Calculated properties

According to DFT-PBEsol, a two-dimensional crystal of TaSe₂ (tantalum(IV) selenide) (uniaxial strain εyy = +2%, y in-plane and ⊥ shortest lattice vector) has a vacuum work function of 5.46 eV.

According to r2SCAN+rVV10, TaMoSTe3 (P3m1) (+2.25% shear strain between [1-100] and [0001]) has a mean density of states in a window of roughly ±0.2 eV centred on EF of 0.570 states/eV per atom.

At the PET-OMat-S+D3(BJ) (machine-learned potential) level, In3GaAl2P6 (P3m1) shows a frequency of the lowest Γ-point optical mode (negative values denote imaginary frequencies) of 37.54 1/cm.

According to HSE06@PBE, GeSi2N4 (Pm) (+3% biaxial strain in the (001) plane, other dimensions held) has a computed minimum direct band gap of 4.764 eV.

According to DFT-PBEsol, KInPI (R3m, #160) has a computed band gap of 1.14 eV.

At the WC level, a two-dimensional crystal of CoO₂ (cobalt(IV) oxide) (uniaxial strain εyy = +1.6%, y in-plane and ⊥ shortest lattice vector) shows a magnetization M of 0.33 Bohr magnetons per atom.

According to SevenNet-0 (machine-learned potential), Cu₂NiPbS₄ (I4̄, #82) (-0.8% uniaxial strain parallel to [001]) has a strain energy per atom of 0.063 meV/atom and a tension-positive uniaxial stress of -0.126 GPa.

According to DFT-r2SCAN, NaYbS₂ (R3̄m, #166) (+1% uniaxial strain parallel to [0001]) has a length of lattice vector a of 3.886 angstrom, a lattice parameter c of 19.96 angstrom, a density ρ of 4.964 g/cc, an average nearest-neighbour interatomic distance of 2.745 angstrom, a smallest first-neighbour distance of sodium of 2.899 angstrom and a maximum first-shell bond length around sodium of 2.899 angstrom. Measurements on unstrained NaYbS2 (rhombohedral alpha-NaFeO2 delafossite, R-3m) find a = 3.895, c = 19.831 Å (hexagonal setting, X-ray diffraction).